Calculated properties

At the DFT (PBE) level, tetragonal Na3SbS4 shows a mean atomic volume of 24.1 Å³/atom. Measurements on Na3SbS4 (P-421c) find a volume of 23.39 Å³/atom (diffraction).